Benchmark for C8H12N2S2Zn2 (Cmc21)

### Volume
| source | value | notes |
|---|---|---|
| lab | 9.79 Å³/atom | 293 K, diffraction |
| r2SCAN+rVV10 | 9.45 Å³/atom | calculated |